Computed values

When Ni2PtCo (space group Cmmm) is calculated with EAM (force field), the shear modulus (VRH average) is 63.35 GPa, the Young's modulus (Voigt–Reuss–Hill average) is 171.9 GPa, the ν_H is 0.357, the polycrystalline longitudinal sound velocity is 4.629 km s⁻¹, the polycrystalline transverse sound velocity is 2.183 km s⁻¹ and the Debye temperature Θ_D from the average sound velocity is 323.1 K. When Nb2Ti3ZrN6 (space group P4/mmm) (uniaxial strain ∥ [100]: +1.5%) is calculated with r²SCAN, the theoretical E_gap is 0.00 eV. When GaIn5N6 (space group P3m1) (uniaxial strain ∥ [0001]: +1%) is calculated with PET-MAD-S 1.6 (machine-learned potential), the V/N is 14.9 Å3/atom. Measurements on unstrained SiC (8H, P63mc) find a band gap of 2.86 eV (indirect, exciton gap). We ran HSE06@PBE on 8H-SiC (biaxial ε_∥ = +0.8%, (0001) plane) and found that its theoretical E_gap is 2.67 eV. We ran PBE on HfN (space group P63/mmc) (+3.6% uniaxial deformation along [0001], cell otherwise fixed) and found that its electronic DOS in a window of about ±0.2 eV centered on the Fermi energy is 0.298 states/eV per atom, its elastic strain energy is 24.65 meV/atom and its uniaxial stress σ (positive in tension) is 17.92 GPa. When KH2PO3S (space group Cm) is calculated with r²SCAN, the theoretical E_gap is 5.34 eV. We ran PBEsol on NiTlCs2F6 (space group Fm-3m) (at a pressure of 5 GPa) and found that its magnetization M is 0.10 μ_B/atom. Experimentally, FeAs (Pnma) has a volume of 13.81 Å³/atom (diffraction). When FeAs (space group F-43m) is calculated with PET-OMat-S (machine-learned potential), the V/N is 18.2 Å3/atom. We ran PET-OMat-S (machine-learned potential) on Al3Ni3MoTi (space group R3m) and found that its elastic constant C44 is 45.82 GPa. We ran rigid-ion Morse (force field) on brookite TiO2 (space group Pbca) (biaxial ε_∥ = +1.6%, (010) plane) and found that its elastic strain energy is 6.086 meV/atom and its half-trace of the in-plane stress tensor (compression negative) is 5.519 GPa. When Ti3TaCo12 (space group R-3m) is calculated with r²SCAN (remark: doubtful: it includes the strain energy of another functional's geometry), the heat of formation is -0.07 eV/atom. When VTiO4 (space group Cm) (uniaxial strain ∥ [010]: +1%) is calculated with PBE, the V/N is 11.9 Å3/atom. We ran AM05 on PdNi (space group R-3m) and found that its electronic DOS in a window of about ±0.2 eV centered on the Fermi energy is 1.732 states/eV per atom, its average Fermi velocity is 2.733 10⁵ m/s, its spin polarization near the Fermi level is -78.14 % and its largest atomic spin magnetic moment is 0.820 Bohr magnetons. We ran PBEsol on ordered Sn0.5Si0.5C (space group P-4m2) and found that its heat of formation is 0.34 eV/atom. When BaPbZr2O6 (space group Amm2) is calculated with AM05, the hole effective mass (harmonic mean over directions) is 1.587 m0. We ran LDA on PbSn2Si (space group P-4m2) (lattice parameters set to Sn2GeSi values) and found that its electronic DOS in a window of about ±0.2 eV centered on the Fermi energy is 0.075 states/eV per atom.